- BaAl2TiO6 [R32]: HSE06 average volume per atom 10.8 Å3/atom
- PdFeTi₂Sb₂ [I4̄2d], at 2.5 GPa: HSE06 average volume per atom 17.5 Å3/atom
- PdUSb₂ [P4/nmm]: HSE06 average volume per atom 23.5 Å3/atom
- Ga₂ZrHf [C2]: PBEsol average volume per atom 18.4 Å3/atom
- MoVTiN₃ [P3m1]: PBEsol average volume per atom 9.2 Å3/atom
- TiMo4Al [C2/m], -0.75% uniaxial strain along [001]: PBEsol average volume per atom 15.2 Å3/atom
- Hf4Pt7Ge6 [Im-3m], at 2.5 GPa: r2SCAN average volume per atom 16.5 Å3/atom
- CaMgHg2Zn3S7 [Cm], at 0.5 GPa: r2SCAN average volume per atom 23.0 Å3/atom
- C₈H₆Cl₂N₂ [Pca2₁]: PET-MAD-S 1.6+D3(BJ) (machine-learned potential) average volume per atom 11.2 Å3/atom; vs lab value: volume 11.31 Å³/atom (293 K, diffraction)
- AlPt₁₂Fe₃ [P4/mmm], +1.5% biaxial strain in the (001) plane: EAM (force field) average volume per atom 14.3 Å3/atom
- MoHfSnS₆ [P3m1]: r2SCAN+rVV10 average volume per atom 21.0 Å3/atom
- Li₂IrMg [P4/mmm]: r2SCAN average volume per atom 14.8 Å3/atom
- Sn₄Ca₂Se₃S₃ [P2/m]: HISS average volume per atom 25.8 Å3/atom
- kesterite copper zinc germanium sulfide, -2% uniaxial strain along [110]: LDA average volume per atom 17.6 Å3/atom
- zinc metasilicate (ZnSiO₃) [Pnma]: r2SCAN average volume per atom 8.3 Å3/atom; vs lab value: ZnSiO3 (C2/c): volume 11.05 Å³/atom (diffraction)
- VNbB₆ [Cm]: HSE06 average volume per atom 8.3 Å3/atom